Simulation summary

compound	space group	theory	remark	result	experiment
Ni7Ti9O24	R3	r2SCAN	the magnetic order is undecided	highest magnetic moment on any atom 1.60 μB; μ_0M_s 0.35 T; magnitude of the spin polarisation of the Fermi-level density of states 100 %; FM stabilisation energy against the most favourable competing order 1 meV per magnetic atom	-
MnAl₇Nb₈O₃₁F	Pm, monoclinic	r2SCAN	the magnetic order is undecided	highest magnetic moment on any atom 3.85 μB	-
5H polytype of BaIrO₃	-	r2SCAN	-	highest magnetic moment on any atom 0.62 μB; μ_0M_s 0.17 T; magnitude of the spin polarisation of the Fermi-level density of states 81 %; FM stabilisation energy against the most favourable competing order 5 meV per magnetic atom	BaIrO3 (9R, C2/m): saturation moment per atom = 0.006 μB (single crystal, weak ferromagnetism, approximate, below Tc)
FeCrO(PO4)	Pnnm	r2SCAN+U	-	highest magnetic moment on any atom 3.35 μB; μ_0M_s 0.00 T; FM stabilisation energy against the most favourable competing order -50 meV per magnetic atom	-
BaNiO₃	R-3m, rhombohedral	r2SCAN+U	the magnetic order is undecided	highest magnetic moment on any atom 1.42 μB; μ_0M_s 0.00 T; magnitude of the spin polarisation of the Fermi-level density of states 100 %; FM stabilisation energy against the most favourable competing order 0.0 meV per magnetic atom	-
K₂MoSi₃O₉	P-1, triclinic	r2SCAN+U	the magnetic order is undecided	highest magnetic moment on any atom 1.14 μB; μ_0M_s 0.11 T; FM stabilisation energy against the most favourable competing order 0.0 meV per magnetic atom	-
Cu₆PtO₈	P-1, triclinic	r2SCAN+U	-	highest magnetic moment on any atom 0.66 μB; μ_0M_s 0.00 T; FM stabilisation energy against the most favourable competing order -64 meV per magnetic atom	-
NdEuON	P4/mmm	r2SCAN	4f moments left out	highest magnetic moment on any atom 6.55 μB; μ_0M_s 1.21 T; magnitude of the spin polarisation of the Fermi-level density of states 82 %; FM stabilisation energy against the most favourable competing order 4 meV per magnetic atom	-
Fe₂BeB₂	P4/mbm, tetragonal	r2SCAN	-	highest magnetic moment on any atom 1.65 μB; μ_0M_s 0.00 T; magnitude of the spin polarisation of the Fermi-level density of states 0.00 %; FM stabilisation energy against the most favourable competing order -50 meV per magnetic atom	-
NiPS₃	C2/m, monoclinic	r2SCAN+rVV10	-	highest magnetic moment on any atom 1.39 μB; μ_0M_s 0.00 T; FM stabilisation energy against the most favourable competing order -54 meV per magnetic atom	ordered moment = 1.05 μB (monoclinic layered honeycomb, for Ni, quoted from earlier experiment)
Ta8Mo4AsSe23	P1	r2SCAN+rVV10	-	highest magnetic moment on any atom 0.08 μB; μ_0M_s 0.00 T; magnitude of the spin polarisation of the Fermi-level density of states 0.00 %; FM stabilisation energy against the most favourable competing order -17 meV per magnetic atom	-
Co₇Ni₃	Amm2, orthorhombic	r2SCAN	-	highest magnetic moment on any atom 2.02 μB; μ_0M_s 1.64 T; magnitude of the spin polarisation of the Fermi-level density of states 65 %; FM stabilisation energy against the most favourable competing order 60 meV per magnetic atom	-
BaTa₃W₃N₉	P31m, trigonal	r2SCAN	the magnetic order is undecided	highest magnetic moment on any atom 0.09 μB; μ_0M_s 0.07 T; magnitude of the spin polarisation of the Fermi-level density of states 40 %	-
Ag6SnF12	R-3	r2SCAN	the magnetic order is undecided	highest magnetic moment on any atom 0.22 μB; μ_0M_s 0.08 T; magnitude of the spin polarisation of the Fermi-level density of states 100 %; FM stabilisation energy against the most favourable competing order 4 meV per magnetic atom	-
MnTiN₂	Pna2₁, orthorhombic	HSE06	-	highest magnetic moment on any atom 3.96 μB; μ_0M_s 0.00 T; FM stabilisation energy against the most favourable competing order -130 meV per magnetic atom	-
Ca₄₈HfAl₁₇	P-1, triclinic	r2SCAN	-	highest magnetic moment on any atom 1.74 μB; μ_0M_s 0.00 T; magnitude of the spin polarisation of the Fermi-level density of states 0.00 %; FM stabilisation energy against the most favourable competing order -29 meV per magnetic atom	-